{"formula": "Y2InN3", "sg": "Immm", "xc": "hybrid DFT (HSE06)", "calculated band gap [eV]": 2.3}
{"formula": "TaNb2N3", "sg": "P-6m2", "case": "(0001) in-plane biaxial strain of +1.5%", "xc": "DFT (PBEsol)", "calculated band gap [eV]": 0.0}
{"formula": "WSe3", "sg": "P4/ncc", "case": "-1.5% biaxial strain in the (001) plane", "xc": "GFN1-xTB (tight binding)", "remark": "doubtful: it relaxed to a cell whose proportions differ from the given one's by over 8%", "calculated band gap [eV]": 0.5}
{"formula": "CdSiN2", "sg": "R3m", "xc": "hybrid DFT (HSE06)", "calculated band gap [eV]": 0.6}
{"formula": "Ta2W3", "sg": "Fmmm", "case": "+2.4% biaxial strain in the (010) plane, other dimensions held", "xc": "PW91", "calculated band gap [eV]": 0.0}
{"formula": "PtPdSe2S2", "sg": "P2_1/c", "case": "(001) in-plane biaxial strain of +0.8%", "xc": "DFT (LDA)", "calculated band gap [eV]": 0.3}
{"formula": "CsLiSnN2", "sg": "P-4m2", "xc": "hybrid DFT (HSE06)", "calculated band gap [eV]": 1.5}
{"formula": "W3MoO12", "sg": "P4/mmm", "case": "(110) in-plane biaxial strain of +1%", "xc": "DFT (LDA)", "calculated band gap [eV]": 0.2}
{"formula": "Li2Ni3Ga", "sg": "R-3m", "xc": "DFT (PBEsol)", "calculated band gap [eV]": 0.0}
{"formula": "KYS2", "sg": "R-3m", "case": "(0001) in-plane biaxial strain of +3%", "expt.": "KYS2 (R-3m): optical gap = 4.01 eV (at room temperature, from photoluminescence excitation spectra, on an Eu-doped single crystal)", "xc": "HSE06@PBE", "calculated band gap [eV]": 3.6}
{"formula": "Y2Sc3InN6", "sg": "P3m1", "xc": "B3LYP", "calculated band gap [eV]": 1.9}
{"formula": "cubic perovskite BaZrO3", "case": "at 1.5 GPa", "expt.": "BaZrO3 (cubic perovskite, Pm-3m) at ambient pressure: band gap = 5.33 eV", "xc": "GW (G0W0@PBE)", "calculated band gap [eV]": 4.5}